{"formula": "H-type La2Si2O7", "xc": "DFT-r2SCAN", "unit-cell edge length a [Å]": 6.820, "unit cell dimension b [Å]": 6.875, "unit-cell parameter c [Å]": 12.52, "theoretical density [g/cm3]": 5.090, "average distance from each atom to its closest neighbor [Å]": 1.765, "shortest Si–neighbor distance in the first coordination shell [Å]": 1.599, "lab value": "a = 6.811, b = 6.866, c = 12.502 Å (single crystal, single-crystal diffraction, on the paper's own axes); La2Si2O7 (monoclinic, P21/c): density 4.85 g/cm³"}
{"formula": "ordered In2Se0.5S0.5", "sg": "R-3m", "case": "at 2 GPa", "xc": "DFT-r2SCAN", "DOS within ~0.4 eV of E_F [states/eV per atom]": 0.321}